Computed values

Calculations on rhombohedral ScInN2 (space group R-3m) with DFT (LDA) (remark: doubtful: it includes the strain energy of another functional's geometry) yield a formation energy of -1.11 eV per atom.
Calculations on ZnBe2S3 (space group Cc) with SCAN yield a mean electron effective mass of 0.39 electron masses.
With DFT-PBEsol, we obtain for tetragonal Zn2SnMg2Se5 (space group I4mm) a volume of 20.9 Å³ per atom.
With DFT-PBEsol, we obtain for monoclinic IrAuS4 (space group P2/m) ((001) plane strained biaxially by +0.75%) a volume of 18.5 Å³ per atom.
With DFT-PBEsol, we obtain for rhombohedral Sr3Sb2O8 (space group R-3m) ((0001) plane strained biaxially by -2%) (remark: doubtful) a hole mass (harmonic mean over directions) of 1.993 m_e.
With DFT-HSE06, we obtain for MgV5O12 (space group C2) (-1% uniaxial strain along [100]) a longest distance from Mg to its first shell of neighbours of 2.169 Å and a mean transverse strain of 0.320 %.
With DFT-HSE06, we obtain for monoclinic SrPbHgO2Cl2 (space group Cm) a calculated smallest direct gap of 4.066 eV, a shear modulus (Hill average) of 14.66 GPa, a Young's modulus (Hill average) of 39.01 GPa, a Poisson's ratio (Hill average) of 0.331, a longitudinal speed of sound in a polycrystal of 3.019 km/s and a transverse speed of sound in a polycrystal of 1.519 km/s.
Calculations on orthorhombic In3B2AsSb4 (space group Imm2) with DFT-PBEsol yield a volume of 25.9 Å³ per atom.
With DFT-PBEsol, we obtain for orthorhombic KNa2Bi (space group Pmmn) a formation energy of -0.38 eV per atom.
Calculations on trigonal Ca2PbI6 (space group P-31m) with PBEsol+D3(BJ) (remark: without LO-TO splitting) yield a highest zone-center phonon frequency of 209 cm⁻¹.
With OFR2, we obtain for orthorhombic Au2InSn (space group Pmmn) (geometry optimized from Pmmn) a calculated band gap of 0.00 eV.
Calculations on Ti2VSSe5 (space group P3m1) (+3% shear strain between [11-20] and [1-100]) with OFR2 yield a calculated band gap of 0.00 eV.
Calculations on monoclinic TiPt2SSe5 (space group Cm) with HSE06+D3(BJ) yield a calculated band gap of 0.79 eV.
With SevenNet-0 (machine-learned potential), we obtain for KNaBi2Ti4O12 (space group Amm2) a formation energy of -2.48 eV per atom.
Calculations on triclinic HfZn3AlGa2 (space group P1) with PET-MAD-S 1.6 (machine-learned potential) yield a transverse speed of sound in a polycrystal of 2.579 km/s and an elastic Debye temperature of 326.9 K.
With GW (G0W0@PBEsol), we obtain for cubic Cs2SiF6 (space group Fm-3m) ((111) plane strained biaxially by -1%) a calculated band gap of 10.74 eV.
Calculations on TaAg (space group Pm-3m) with DFT-PBEsol yield a reflectance at 589 nm of 54.80 %, a refractive index at 589 nm of 2.388, an extinction coefficient at 589 nm of 3.107, a refractive index at 193 nm of 2.150 and an extinction coefficient at 193 nm of 2.477.
With HSEsol, we obtain for hexagonal VTe2 (space group P-6m2) a net magnetic moment of 0.33 μB per atom.
With DFT-r2SCAN, we obtain for Ca2AsH (space group P4/nmm) a calculated band gap of 1.19 eV.
Calculations on trigonal Cd3Zn5S6Te2 (space group P3m1) with r2SCAN+rVV10+SOC yield a mean electron effective mass of 0.16 electron masses.
With DFT-PBEsol, we obtain for cubic CoNi3S4 (space group P-43m) a density of states within about 0.2 eV of the Fermi level of 0.731 states/eV per atom, a spin polarisation near the Fermi level of 30.68 % and a largest spin moment on one atom of 0.986 μB.
Calculations on orthorhombic BaMn2NP (space group Cmcm) with DFT-r2SCAN (remark: not the ground state; doubtful: it relaxed to a cell whose proportions differ from the given one's by over 8%) yield a volume of 19.0 Å³ per atom.
Calculations on Ni2Co7 (space group Immm) (+2% biaxial strain in the (100) plane) with DFT-PBEsol yield a longest distance from Co to its first shell of neighbours of 2.522 Å and a strain normal to the (100) plane of -1.151 %.
Calculations on N-Nb2O5 (space group C2/m) (-2% biaxial strain in the (001) plane) with HISS yield a volume of 13.4 Å³ per atom. Experimentally, unstrained Nb2O5 (C2/c) has a volume of 11.91 Å³/atom (diffraction).